Calculated properties

hybrid DFT (HSE06) predicts that SrB4O7 (strontium tetraborate) (No. 31) has a calculated band gap of 9.30 eV. In experiments on SrB4O7 (Pmn21), the optical gap is 10.33 eV (orthorhombic Pmn21, optical absorption edge).
DFT (r2SCAN) gives the (10-11) surface of Zr2AlN (P63/mmc) a work function of 3.86 eV.
DFT (r2SCAN) predicts that HfNb3C4 (C2/m) has a calculated band gap of 0.00 eV.
DFT (r2SCAN) predicts that ScGeSi (No. 63) has a volume of 17.7 Å³/atom.
r2SCAN's bands fitted to HSE06's (with spin-orbit coupling) predicts that SbAs3Se6 (P21/m) has a band gap of the bands used, in HSE06 with spin-orbit coupling of 0.91 eV.
DFT (r2SCAN) predicts that Fe4Ni5 (No. 139) has a magnetic moment of 1.73 μB/atom.
DFT (r2SCAN) predicts that Sc2SnP (No. 166) has a bulk modulus of 81 GPa.
DFT (r2SCAN) predicts that the (12-38) surface of Fe7Co (R-3m) has a work function of 4.14 eV.